First-principles data

We ran DFT-r2SCAN on Li1 S3 Sb1 (R3c, no. 161) and found that its V/N is 20.2 Å3/atom.
When Co3 Fe2 Pt3 (P-4m2, no. 115) is calculated with SevenNet-0 (machine-learned potential), the frequency of the lowest Γ-point optical mode (negative values denote imaginary frequencies) is 53.05 cm⁻¹.
When Cr1 O2 Pd1 (C2/m, no. 12) (-1.5% strain applied along the [010] axis) is calculated with DFT-PBE, the magnetization M is 0.00 μB/atom.
We ran DFT-PBEsol on Hg1 Pb6 S8 Zn1 (P2/m, no. 10) and found that its calculated smallest valence-to-conduction band gap at the same k-point is 0.928 eV.
When O8 Si3 Zr1 (P3, no. 143) (+1.6% [0001] uniaxial strain, lateral dimensions fixed) is calculated with DFT-r2SCAN, the mean distance to the closest neighbouring atom is 1.645 Å, the minimum distance from O to its nearest neighbors is 1.610 Å and the longest O–neighbour distance in the first coordination sphere is 1.623 Å.
When wurtzite cadmium monosulfide is calculated with DFT-PBEsol, the V/N is 24.7 Å3/atom. When CdS (P63mc) is measured, the volume is 25.12 Å³/atom (diffraction).
We ran PET-OMat-S (machine-learned potential) on Dy1 Li1 Pd4 (F-43m, no. 216) and found that its V/N is 17.9 Å3/atom.
We ran EAM (force field) on α-elemental magnesium and found that its V/N is 22.8 Å3/atom. As measured, it has a volume of 23.24 Å³/atom (diffraction).